{"compound": "monoclinic lithium cobalt(II) phosphate (LiCoPO4)", "space_group": "C2/c, monoclinic", "system": "neutral P on the Co site, 42-atom host supercell", "method": "PBEsol0", "remark": "doubtful", "calculated width of the largest electronic gap close to EF [eV]": 1.530, "measured": "undoped LiCoPO4 (Pnma): optical gap = 4.6 eV (powder, main absorption edge in diffuse reflectance)"}
{"compound": "cubic InLiRb2F6", "space_group": "Fm-3m, cubic", "system": "neutral vacancy on the Rb sublattice, 40-atom host supercell", "method": "RS-DDH", "remark": "doubtful: the k-mesh, or the interpolation on it, may be too coarse", "calculated width of the largest electronic gap close to EF [eV]": 9.163, "calculated electronic gap between occupied and empty levels [eV]": 0.000}
{"compound": "tetragonal Bi2Mg2NaK", "space_group": "P4mm, tetragonal", "method": "HSE06", "calculated width of the largest electronic gap close to EF [eV]": 0.713, "calculated electronic gap between occupied and empty levels [eV]": 0.713}
{"compound": "rhombohedral BiScO3", "space_group": "R-3, rhombohedral", "system": "neutral Bi on the Sc site, 30-atom host supercell", "method": "HSE06", "calculated width of the largest electronic gap close to EF [eV]": 3.635, "calculated electronic gap between occupied and empty levels [eV]": 3.635}
{"compound": "trigonal Sn2As2Te5", "space_group": "P-3m1, trigonal", "method": "HSE06", "calculated width of the largest electronic gap close to EF [eV]": 0.305, "calculated electronic gap between occupied and empty levels [eV]": 0.305}
{"compound": "tetragonal ZnBeTe2", "space_group": "P-4m2, tetragonal", "method": "revPBE0", "calculated width of the largest electronic gap close to EF [eV]": 3.167, "calculated electronic gap between occupied and empty levels [eV]": 3.167}
{"compound": "monoclinic ZrMgSi2O7", "space_group": "C2, monoclinic", "system": "neutral Cu interstitial, 33-atom host supercell", "method": "PBE0", "calculated width of the largest electronic gap close to EF [eV]": 3.231, "calculated electronic gap between occupied and empty levels [eV]": 1.972, "total spin moment per cell [Bohr magnetons]": 1, "highest spin magnetic moment among all atomic sites [Bohr magnetons]": 0.676}
{"compound": "tetragonal Rb2PoBr6", "space_group": "I4/m, tetragonal", "method": "HSE06", "calculated width of the largest electronic gap close to EF [eV]": 3.425, "calculated electronic gap between occupied and empty levels [eV]": 3.425}
{"compound": "Zn2TiO4", "space_group": "P4322", "system": "Se substituting for Zn (6-fold site), 1 in 8", "method": "HSE06", "calculated width of the largest electronic gap close to EF [eV]": 2.034, "calculated electronic gap between occupied and empty levels [eV]": 1.807, "measured": "undoped Zn2TiO4 (cubic inverse spinel, Fd-3m): optical gap = 3.44 eV (direct Tauc plot, phase assigned within multiphase powder, diffuse reflectance Tauc plot)"}
{"compound": "triclinic Al2Fe3Si3", "space_group": "P-1, triclinic", "method": "HISS", "calculated width of the largest electronic gap close to EF [eV]": 1.195, "calculated electronic gap between occupied and empty levels [eV]": 1.195, "measured": "band gap = 0.18 eV (polycrystal, Arrhenius plot of resistivity)"}
{"compound": "monoclinic PbCdNa2O4", "space_group": "P2/m, monoclinic", "system": "Bi dopant on a Pb site, 1 in every 4 substituted", "method": "HSE06", "remark": "doubtful: the cell isn't fully relaxed", "calculated width of the largest electronic gap close to EF [eV]": 0.840, "calculated electronic gap between occupied and empty levels [eV]": 0.331, "total spin moment per cell [Bohr magnetons]": 1, "highest spin magnetic moment among all atomic sites [Bohr magnetons]": 0.209}
{"compound": "tetragonal AlB4N5", "space_group": "I-4, tetragonal", "system": "Pb dopant on an Al site, 1 in every 4 substituted", "method": "BLYP", "calculated width of the largest electronic gap close to EF [eV]": 3.244, "calculated electronic gap between occupied and empty levels [eV]": 0.453}
{"compound": "orthorhombic AgCNS", "space_group": "Pnnm", "system": "Sn substituting for S, 1 in 8", "method": "PBEsol+D3", "calculated width of the largest electronic gap close to EF [eV]": 1.197, "calculated electronic gap between occupied and empty levels [eV]": 0.000, "measured": "AgCNS (C2/c): band gap = 3.4 eV (powder, nanostructure, diffuse reflectance)"}
{"compound": "trigonal Al2Mg2Se3Te2", "space_group": "P-3m1, trigonal", "system": "neutral vacancy on the Te sublattice, 63-atom host supercell", "method": "HSE06+D3(BJ)", "calculated width of the largest electronic gap close to EF [eV]": 1.807, "calculated electronic gap between occupied and empty levels [eV]": 1.807}
{"compound": "trigonal Ge2Si", "space_group": "P31m, trigonal", "method": "HSE06", "calculated width of the largest electronic gap close to EF [eV]": 0.954, "calculated electronic gap between occupied and empty levels [eV]": 0.954}
{"compound": "monoclinic TiSrF5", "space_group": "C2/c, monoclinic", "system": "neutral vacancy on the Ti sublattice, 28-atom host supercell", "method": "M06-SX", "calculated width of the largest electronic gap close to EF [eV]": 5.030, "calculated electronic gap between occupied and empty levels [eV]": 5.030, "total spin moment per cell [Bohr magnetons]": 0.000, "highest spin magnetic moment among all atomic sites [Bohr magnetons]": 0.000}
{"compound": "orthorhombic potassium sulfhydrate (KHS)", "space_group": "Cmcm, orthorhombic", "method": "HSE12s", "calculated width of the largest electronic gap close to EF [eV]": 4.299, "calculated electronic gap between occupied and empty levels [eV]": 4.299}
{"compound": "InAl3N2P2", "space_group": "Pm", "system": "Sn substituting for In, 1 in 4", "method": "r²SCAN+rVV10", "calculated width of the largest electronic gap close to EF [eV]": 0.265, "calculated electronic gap between occupied and empty levels [eV]": 0.000}
{"compound": "triclinic Sn3In4O12", "space_group": "P1, triclinic", "system": "Ga dopant on an In site (site 3 of 4), 1 in every 8 substituted", "method": "PBEsol", "remark": "doubtful: the cell isn't fully relaxed", "calculated width of the largest electronic gap close to EF [eV]": 1.151, "calculated electronic gap between occupied and empty levels [eV]": 1.151, "measured": "Sn3In4O12 (R-3): optical gap = 3.5 eV (rough estimate from transmission spectrum, degenerate n-type sputtered film, optical transmission)"}
{"compound": "monoclinic AlGa2N3", "space_group": "Pm, monoclinic", "system": "Mg dopant on an Al site (site 2 of 2), 1 in every 8 substituted", "method": "HSE12", "remark": "doubtful: the moment doesn't fit the electron count, so bands are partly filled on this k-mesh", "calculated width of the largest electronic gap close to EF [eV]": 3.573, "calculated electronic gap between occupied and empty levels [eV]": 0.000, "total spin moment per cell [Bohr magnetons]": 0.750, "highest spin magnetic moment among all atomic sites [Bohr magnetons]": 0.195, "measured": "AlGa2N3 (alloy, P63mc): band gap = 4.09 eV (film, photoluminescence peak)"}
{"compound": "triclinic Ga2ZnS2Te2", "space_group": "P1, triclinic", "system": "neutral vacancy on the Zn sublattice, 35-atom host supercell", "method": "HSE06", "calculated width of the largest electronic gap close to EF [eV]": 1.159, "calculated electronic gap between occupied and empty levels [eV]": 1.009}
{"compound": "triclinic MoNa4N2O2", "space_group": "P-1, triclinic", "system": "neutral vacancy on the Mo sublattice, 36-atom host supercell", "method": "HSE06", "calculated width of the largest electronic gap close to EF [eV]": 2.857, "calculated electronic gap between occupied and empty levels [eV]": 2.857}
{"compound": "monoclinic FeCaO2Cl", "space_group": "C2/m, monoclinic", "system": "Ag dopant on a Ca site, 1 in every 6 substituted", "method": "HSE06", "remark": "not the ground state; doubtful", "calculated width of the largest electronic gap close to EF [eV]": 1.410}
{"compound": "InAl5P2As4", "space_group": "P1", "system": "Ge substituting for As (site 1 of 4), 1 in 8", "method": "PBEsol", "calculated width of the largest electronic gap close to EF [eV]": 0.987, "calculated electronic gap between occupied and empty levels [eV]": 0.000}
{"compound": "h-tungstia", "space_group": "P63/mcm, hexagonal", "system": "P dopant on an O site (next to 1 W), 1 in every 18 substituted", "method": "HSE06", "remark": "doubtful", "calculated width of the largest electronic gap close to EF [eV]": 0.849, "measured": "undoped WO3 (phase not stated): band gap = 2.6 eV (direct)"}
{"compound": "corundum-type diindium trisulfide", "system": "Br dopant on a S site, 1 in every 18 substituted", "method": "PBEsol", "calculated width of the largest electronic gap close to EF [eV]": 0.275, "calculated electronic gap between occupied and empty levels [eV]": 0.000, "measured": "undoped In2S3 (beta, tetragonal, I41/amd): band gap = 2.0 eV (single crystal, optical absorption)"}
{"compound": "triclinic Bi2MnTe4", "space_group": "P-1, triclinic", "method": "HISS", "remark": "not the ground state", "calculated width of the largest electronic gap close to EF [eV]": 1.310, "calculated electronic gap between occupied and empty levels [eV]": 1.310, "highest spin magnetic moment among all atomic sites [Bohr magnetons]": 4.698, "measured": "Bi2MnTe4 (R-3m): band gap = 0.17 eV (single crystal, 30 K, infrared interband onset), ordered moment = 4.04 μB (for Mn, 10 K, neutron powder diffraction)"}
{"compound": "La3ScO6", "space_group": "Cmc21", "method": "HSE06", "calculated width of the largest electronic gap close to EF [eV]": 5.469, "calculated electronic gap between occupied and empty levels [eV]": 5.469}
{"compound": "rhombohedral Bi3SbSeTe5", "space_group": "R3m, rhombohedral", "method": "rVV10", "calculated width of the largest electronic gap close to EF [eV]": 0.203, "calculated electronic gap between occupied and empty levels [eV]": 0.203}
{"compound": "tetragonal SnGe4SiN8", "space_group": "I-4, tetragonal", "system": "neutral Si on the Ge site, 28-atom host supercell", "method": "DD-RSH-CAM", "calculated width of the largest electronic gap close to EF [eV]": 3.804, "calculated electronic gap between occupied and empty levels [eV]": 3.804}
{"compound": "monoclinic Al2InP3", "space_group": "Cc, monoclinic", "system": "S dopant on a P site (site 3 of 3), 1 in every 24 substituted", "method": "HSE06", "calculated width of the largest electronic gap close to EF [eV]": 2.256, "calculated electronic gap between occupied and empty levels [eV]": 0.000}
{"compound": "orthorhombic Au2K8TeCl5", "space_group": "Cmmm, orthorhombic", "system": "pair in the far arrangement", "method": "HSE06", "remark": "doubtful: the cells may be in different spin or electronic states, so their differences needn't come from the stated change", "calculated width of the largest electronic gap close to EF [eV]": 2.685, "calculated electronic gap between occupied and empty levels [eV]": 0.850}